crystal  space group  case  method  average volume per atom [Å³ per atom]  experiment
KAg2VO4  I-42d  -  r²SCAN+rVV10  14.2  -
V2O5  P21/m  -  r²SCAN+rVV10  12.2  V2O5 (Pmmn): volume = 12.80 Å³/atom (292 K, diffraction)
Cs3BiS4  Pnma  -  r²SCAN+rVV10  34.9  -
Mg12FeO13  R-3  -  r²SCAN+U  9.4  -
Zr3Al2  P42/mnm  -  DFT-r2SCAN  20.5  -
Ti2RuSi  Fm-3m  -  DFT-r2SCAN  14.6  -
Fe3NiSi4  R3  -  DFT-PBEsol  10.8  -
Er6IrI10  P-1  -  r²SCAN+rVV10  36.1  -
3R-WS2  R3m  -  vdW-DF3-opt2  17.9  volume = 17.74 Å³/atom (diffraction)
SrGeOSe2  P212121  -  r²SCAN+rVV10  25.3  -
Co15Pt5Cu7Ge  P-3m1  -  DFT-r2SCAN  12.0  -
FeNi6Si  P4/mmm  -  DFT-r2SCAN  10.7  -
GaTiF7  P3121  -  DFT-r2SCAN  13.9  -
Ti2TaNbC4  I-4m2  -  DFT-PBEsol  10.5  -
chalcopyrite ZnGeSb2  I-42d  -  HSEsol  27.7  -
Al2CO  I-42d  -  DFT-r2SCAN  11.2  -
AlSn2I3Cl4  P-3  -  HSE06+D3  34.8  -
RaSn2O5  P-1  -  DFT-HSE06  16.9  -
RaCl2  Fm-3m  spin-unpolarized  r²SCAN+rVV10  34.9  -
Ba3OTe2  Pnma  -  r²SCAN+rVV10  36.5  -
KCu3S2  R-3m  -  DFT-r2SCAN  19.2  KCu3S2 (C2/m): volume = 18.23 Å³/atom (diffraction)
CaHg2O2  C2/m  -  DFT-r2SCAN  18.8  -
RaNiC2  I-4m2  spin-unpolarized  r²SCAN+rVV10  21.9  -
HfCoCuSn  F-43m  -  DFT-r2SCAN  15.4  -
SnSb3S3Br5  P1  -  r²SCAN+rVV10  28.1  -
Bi5Ti2Ta15Nb2O54  P1  -  r²SCANh  12.4  -
CsSc2Zr14Ga4Si10Sb2  Cmmm  -  DFT-r2SCAN  19.8  -
calcite-type ZnCO3  -  -  DFT-HSE06  9.5  volume = 9.39 Å³/atom (diffraction)
K4MgTe3  P21  -  r²SCAN+rVV10  38.9  -
Sr2CeOsO6  P21/c  -  DFT-r2SCAN  14.2  -
BaSr3Be4F16  P-4  -  DFT-r2SCAN  12.7  -
BaO  P63/mmc  -  r²SCAN+rVV10  24.6  -